Crystal, Space group, Case, measured, Theory, Remark, Result
ordered Ga0.75Al0.25P0.75As0.25, Cm, uniaxial strain ε = +3% along [010], -, DFT-PBEsol, -, maximum first-shell bond length around gallium 2.445 Å; mean ε_trans -0.726 %
L12 MnPt3, -, -, volume = 14.80 Å³/atom (diffraction), DFT-r2SCAN, -, cell volume per atom 15 Å³ per atom
Au5Sb, R32, -, -, PET-OMat-S (machine-learned potential), -, elastic constant C44 22.08 GPa
lanthanum manganite (LaMnO3), R-3c, -, "LaMnO3 (orthorhombic, Pnma): ordered moment = 3.7 μB (for Mn, 4.2 K)", DFT-r2SCAN, -, highest spin moment of any atom 3.419 μB
Sn2In3Pt3, Pm, -, -, DFT-PBEsol, -, E_form -0.3 eV atom⁻¹
ordered CdSe0.5Te0.5, R3m, +2.4% biaxial strain parallel to (0001), -, DFT-PBE, -, lowest zone-center optical phonon frequency (negative if imaginary) 32.02 1/cm
In2Ag3Sn2, C2/m, +0.75% shear strain between [100] and [010], -, PET-MAD-S 1.6 (machine-learned potential), doubtful, strain energy 0.035 meV per atom; σ_shear 0.071 GPa
Hf3MoTi2N6, C2/m, -, -, PET-OMAD-S (machine-learned potential), -, E_form -1.7 eV atom⁻¹
Sb2CoNiO6, P4mm, -, -, DFT-HSE06, -, highest spin moment of any atom 1.301 μB
MgAl2CSi, P3m1, at 3 GPa, -, TPSS, -, cell volume per atom 15 Å³ per atom
Mo2WZrN4, P2/m, -2% biaxial strain parallel to (010), -, DFT-PBE, -, cell volume per atom 10 Å³ per atom
MgZnGe2O6, R3, at 6 GPa, -, PBE0@PBE, -, computed electronic band gap 5.9 eV